Calculated properties

At the rev-vdW-DF2 level, Pt1 S2 Se2 Sn1 (P-3m1, #164) (remark: without LO-TO splitting) shows a highest optical phonon frequency at Γ of 311 cm⁻¹. According to PBEsol, Al5 As4 In2 P3 (R3m, #160) has a V/N of 23.2 Å^3/atom. At the r²SCAN+D4 level, Ba2 F2 O1 Se2 Zn2 (I4/mmm, #139) shows a V/N of 19.1 Å^3/atom. According to r²SCAN+D3(BJ), Al4HfZrN4 (P2/m) has a density ρ of 6.337 g/cc, an average distance from each atom to its closest neighbor of 2.028 Å, a unit-cell edge length a of 5.140 Å, a lattice constant b of 2.969 Å, a cell parameter along the c axis of 7.641 Å and a lattice angle β of the conventional cell of 103.0 deg. At the r²SCAN level, CuPt-ordered Ga2PAs (R3m, #160) (+1% (0001) biaxial strain) shows a (0001) out-of-plane strain of -0.416 %. At the HSE06 level, In6 P1 Sb5 (C222, #21) (P = 1.5 GPa) shows a V/N of 32.4 Å^3/atom. At the r²SCAN+D3(BJ) level, 3R-indium monoselenide (remark: without LO-TO splitting) shows a highest optical phonon frequency at Γ of 229 cm⁻¹. Experimentally, InSe (R3m) has a highest zone-centre phonon of 227 cm⁻¹ (gamma (layered), Raman). At the PBEsol level, C1 N1 (Pnnm, #58) (uniaxial strain ∥ [010]: -1%) shows a V/N of 6.1 Å^3/atom. At the r²SCAN level, chromium tetraboride (Immm, #71) (-1.6% (001) biaxial strain) shows a mean density of states in a window of roughly ±0.2 eV centred on E_F of 0.080 states/eV per atom, a ΔE vs. the undeformed cell of 8.116 meV per atom and a mean biaxial stress (tension positive) of -11.52 GPa. According to PBEsol, Ti2Pd2LiAg (Amm2) has a lowest zone-center optical phonon frequency (negative if imaginary) of -40.37 cm⁻¹. At the HSE06 level, CdHg2ZnTe4 (P-4m2) (+1% biaxial strain in the (110) plane) shows a calculated E_g (direct) of 0.677 eV, a ΔE vs. the undeformed cell of 0.982 meV per atom and a mean biaxial stress (tension positive) of 0.463 GPa. At the r²SCAN level, Ca1 H4 Pt1 (Immm, #71) shows a mean high-frequency relative permittivity of 5.714 and a long-wavelength index of refraction (isotropic average) of 2.390.